First-principles data

Task: estimate the PBE+D4 result for anti-Ruddlesden-Popper Ca4Sb2O (#139) (-3% biaxial strain in the (001) plane) (remark: without LO-TO splitting).
Answer: highest phonon wavenumber at q = 0 (without LO–TO splitting) 420 cm⁻¹

Q: What does GGA-PBEsol give for B2 RuAl (Pm-3m) (+1.2% biaxial strain in the (001) plane) (remark: without LO-TO splitting)?
A: The highest phonon wavenumber at q = 0 (without LO–TO splitting) is 316 cm⁻¹.

Task: estimate the EAM (force field) result for Mo2 W1 (#164) (-1% biaxial strain in the (0001) plane) (remark: without LO-TO splitting).
Answer: highest phonon wavenumber at q = 0 (without LO–TO splitting) 262 cm⁻¹

Q: What does SevenNet-0 (machine-learned potential) give for Ni2 Pd1 Pt1 (#10) (remark: without LO-TO splitting)?
A: The highest phonon wavenumber at q = 0 (without LO–TO splitting) is 242 cm⁻¹.

Q: What does MACE-MPA-0+D3(BJ) (machine-learned potential) give for Ge1 O4 Zr1 (#166) (remark: doubtful: it relaxed to a cell whose proportions differ from the given one's by over 8%; without LO-TO splitting)?
A: The highest phonon wavenumber at q = 0 (without LO–TO splitting) is 571 cm⁻¹.
Measurements on Ge1 O4 Zr1 (I41/a) find a highest zone-centre phonon of 802 cm⁻¹ (powder, Raman spectroscopy).

Q: What does GGA-PBE give for willemite-II Si3N4 (-3% biaxial strain in the (111) plane) (remark: without LO-TO splitting)?
A: The highest phonon wavenumber at q = 0 (without LO–TO splitting) is 975 cm⁻¹.
In the lab, unstrained Si3N4 (P63/m) shows a highest zone-centre phonon of 1047 cm⁻¹ (Raman).

Q: What does DFT-LDA give for Ag1 Cs1 Mg1 Se2 (#115) (remark: without LO-TO splitting)?
A: The highest phonon wavenumber at q = 0 (without LO–TO splitting) is 263 cm⁻¹.

Q: What does GGA-PBEsol give for ordered AlP0.2As0.8 (#82) (remark: without LO-TO splitting)?
A: The highest phonon wavenumber at q = 0 (without LO–TO splitting) is 406 cm⁻¹.

Task: estimate the PET-MAD-S 1.6 (machine-learned potential) result for delta-TiH2 (-2.4% uniaxial strain along [111]) (remark: without LO-TO splitting).
Answer: highest phonon wavenumber at q = 0 (without LO–TO splitting) 1361 cm⁻¹

Task: estimate the PET-MAD-S 1.6 (machine-learned potential) result for Zr3NbMo2N6 (Cm) (remark: without LO-TO splitting).
Answer: highest phonon wavenumber at q = 0 (without LO–TO splitting) 597 cm⁻¹

Task: estimate the PET-MAD-S 1.6 (machine-learned potential) result for ordered HgS0.125Se0.375Te0.5 (#12) (remark: without LO-TO splitting).
Answer: highest phonon wavenumber at q = 0 (without LO–TO splitting) 163 cm⁻¹

Task: estimate the PET-OMAD-S (machine-learned potential) result for zinc-blende ZnS (+0.8% uniaxial strain along [001]) (remark: without LO-TO splitting).
Answer: highest phonon wavenumber at q = 0 (without LO–TO splitting) 278 cm⁻¹
In the lab, unstrained ZnS (F-43m) shows a highest zone-centre phonon of 277 cm⁻¹ (Raman scattering at room temperature).

Task: estimate the SevenNet-l3i5 (machine-learned potential) result for Co3 Pd1 Si4 (#146) (remark: without LO-TO splitting).
Answer: highest phonon wavenumber at q = 0 (without LO–TO splitting) 383 cm⁻¹

Task: estimate the SevenNet-l3i5 (machine-learned potential) result for rhombohedral Sb (#166) (remark: without LO-TO splitting).
Answer: highest phonon wavenumber at q = 0 (without LO–TO splitting) 150 cm⁻¹
In experiments on it, the highest zone-centre phonon is 150.1 cm⁻¹ (rhombohedral beta-antimony, Raman microscopy).

Q: What does MACE-MPA-0 (machine-learned potential) give for Ni1 Si2 (#225) (+0.75% biaxial strain in the (001) plane) (remark: without LO-TO splitting)?
A: The highest phonon wavenumber at q = 0 (without LO–TO splitting) is 275 cm⁻¹.

Task: estimate the GGA-PBEsol result for a sheet of MgCl2 (on the lattice of MgBr2) (remark: without LO-TO splitting).
Answer: highest phonon wavenumber at q = 0 (without LO–TO splitting) 350 cm⁻¹

Q: What does PET-MAD-S 1.6 (machine-learned potential) give for Al2PAs (R3m) (-1.2% biaxial strain in the (0001) plane) (remark: without LO-TO splitting)?
A: The highest phonon wavenumber at q = 0 (without LO–TO splitting) is 420 cm⁻¹.

Task: estimate the GGA-PBE result for Al4P2AsSb (Pm) (remark: without LO-TO splitting).
Answer: highest phonon wavenumber at q = 0 (without LO–TO splitting) 407 cm⁻¹

Task: estimate the DFT-LDA result for Pd1 S4 Zr1 (#10) (+2.4% biaxial strain in the (100) plane) (remark: without LO-TO splitting).
Answer: highest phonon wavenumber at q = 0 (without LO–TO splitting) 327 cm⁻¹

Task: estimate the MACE-MPA-0 (machine-learned potential) result for Ce1 H6 La1 (#166) (remark: without LO-TO splitting).
Answer: highest phonon wavenumber at q = 0 (without LO–TO splitting) 1059 cm⁻¹

Task: estimate the GGA-PBE result for wurtzite GaP (remark: without LO-TO splitting).
Answer: highest phonon wavenumber at q = 0 (without LO–TO splitting) 354 cm⁻¹
Experiment gives GaP (zinc blende, F-43m) a highest zone-centre phonon of 367 cm⁻¹ (Raman spectroscopy).

Task: estimate the GGA-PBE result for K1 Nb1 Se3 (#160) (remark: without LO-TO splitting).
Answer: highest phonon wavenumber at q = 0 (without LO–TO splitting) 261 cm⁻¹

Task: estimate the GGA-PBEsol result for low quartz (SiO2) (remark: without LO-TO splitting).
Answer: highest phonon wavenumber at q = 0 (without LO–TO splitting) 1140 cm⁻¹
Experiment gives it a highest zone-centre phonon of 1157 cm⁻¹ (1.5 K, infrared reflectivity fit).

Q: What does GGA-PBEsol give for Li2 S4 Sn1 Sr1 (#121) (+2.4% uniaxial strain along [100]) (remark: without LO-TO splitting)?
A: The highest phonon wavenumber at q = 0 (without LO–TO splitting) is 377 cm⁻¹.

Q: What does GGA-PBEsol give for B4 N3 P1 (#25) (remark: without LO-TO splitting)?
A: The highest phonon wavenumber at q = 0 (without LO–TO splitting) is 1049 cm⁻¹.

Q: What does GGA-PBE give for ordered Si0.5Ge0.5 (#166) (+2% uniaxial strain along [11-20]) (remark: without LO-TO splitting)?
A: The highest phonon wavenumber at q = 0 (without LO–TO splitting) is 457 cm⁻¹.
When Si0.5Ge0.5 (diamond-type random alloy, Fd-3m) is measured, the highest zone-centre phonon is 490 cm⁻¹ (film, 300 K, Raman scattering).

Q: What does PW91 give for Cu1 O3 Ta1 (#63) (remark: doubtful: it relaxed to a cell whose proportions differ from the given one's by over 8%; without LO-TO splitting)?
A: The highest phonon wavenumber at q = 0 (without LO–TO splitting) is 819 cm⁻¹.

Task: estimate the PET-MAD-S 1.6 (machine-learned potential) result for WMoGeSi3 (Pm) (remark: without LO-TO splitting).
Answer: highest phonon wavenumber at q = 0 (without LO–TO splitting) 441 cm⁻¹

Task: estimate the MACE-MPA-0 (machine-learned potential) result for C3 Ge2 Si5 (#160) (remark: without LO-TO splitting).
Answer: highest phonon wavenumber at q = 0 (without LO–TO splitting) 737 cm⁻¹

Q: What does PET-MAD-S 1.6 (machine-learned potential) give for wurtzite CdSe (P63mc) (+1.6% biaxial strain in the (0001) plane) (remark: without LO-TO splitting)?
A: The highest phonon wavenumber at q = 0 (without LO–TO splitting) is 180 cm⁻¹.

Q: What does PET-OMat-S (machine-learned potential) give for Mg1 S4 Y2 (#187) (on the lattice of MgY2Se4) (remark: without LO-TO splitting)?
A: The highest phonon wavenumber at q = 0 (without LO–TO splitting) is 366 cm⁻¹.

Task: estimate the MACE-MPA-0 (machine-learned potential) result for C2 Cu1 Fe1 O6 (#148) (remark: without LO-TO splitting).
Answer: highest phonon wavenumber at q = 0 (without LO–TO splitting) 1315 cm⁻¹